| crystal | symmetry | system | theory | remark | result | expt. |
|---|---|---|---|---|---|---|
| hexagonal Au3Sn | P-6m2, No. 187 | at 5 GPa | PET-MAD-S 1.6 (machine-learned potential) | - | atomic volume 18.8 Å³ per atom | - |
| monoclinic B2NP | C2/m, No. 12 | - | DFT (LDA) | - | atomic volume 11.9 Å³ per atom | - |
| rhombohedral LiNiF3 | R-3, No. 148 | - | PBE+U | - | atomic volume 10.7 Å³ per atom | - |
| monoclinic Ga4Al2P5Sb | Cm, No. 8 | +1.6% biaxial strain in the (010) plane, other dimensions held | vdW-DF-C09 | doubtful | CBM effective mass 0.15 mₑ | - |
| orthorhombic In3Al2As2Sb3 | Imm2, No. 44 | - | DFT-PBE | - | atomic volume 31.1 Å³ per atom | - |
| phenacite-type germanium nitride | - | - | DFT-PBEsol | - | atomic volume 12.4 Å³ per atom | - |
| Nb2TiRe | P2/m | +2.4% biaxial strain in the (001) plane | PET-OMAD-S (machine-learned potential) | - | elastic strain energy 14.37 meV atom⁻¹; average in-plane stress (tensile positive) 5.890 GPa | - |
| orthorhombic Mg2Zn3O5 | Immm, No. 71 | at 4 GPa | PET-OMat-S (machine-learned potential) | - | atomic volume 10.7 Å³ per atom | - |
| rhombohedral SnSi4C5 | R3m, No. 160 | +2.25% shear strain between [1-100] and [0001] | LAK | - | harmonic average of the effective mass of holes over crystal directions 0.627 mₑ | - |
| monoclinic ReMo3S4Se4 | Pm, No. 6 | - | vdW-DF-cx | doubtful: it includes the strain energy of another functional's geometry | heat of formation -0.76 eV per atom | - |
| rhombohedral Mo2Ru3 | R-3m, No. 166 | -2% biaxial strain in the (10-10) plane | DFT-PBE | - | lattice constant a 2.771 Å; unit cell dimension c 32.98 Å; crystal density 11.47 g/cm3; mean distance to the closest neighbouring atom 2.691 Å; shortest Ru nearest-neighbour distance 2.691 Å; distance from ruthenium to the furthest atom in its first coordination sphere 2.771 Å | - |
| wurtzite cadmium selenide | P6_3mc, No. 186 | - | SevenNet-l3i5 (machine-learned potential) | - | atomic volume 30.0 Å³ per atom | volume 28.05 Å³/atom (diffraction) |
| orthorhombic AgLiTa2S6 | Cmmm, No. 65 | at 4.5 GPa | revTPSS | - | electronic density of states near the Fermi level (within about 0.2 eV) 0.193 states/eV per atom | - |
| MoSSe | - | two-dimensional (2D) nanosheet, +1% biaxial strain in its plane | DFT-PBE | doubtful | electron affinity χ 4.61 eV | - |
| bismuth chloride | - | two-dimensional (2D) nanosheet, +1.2% biaxial strain in its plane | DFT-PBEsol | - | ionization potential 7.70 eV | - |
| monoclinic Fe2Co2Pd3Ni | P2/m, No. 10 | +1.6% biaxial strain in the (001) plane | EAM (force field) | - | elastic strain energy 5.823 meV atom⁻¹; average in-plane stress (tensile positive) 4.407 GPa | - |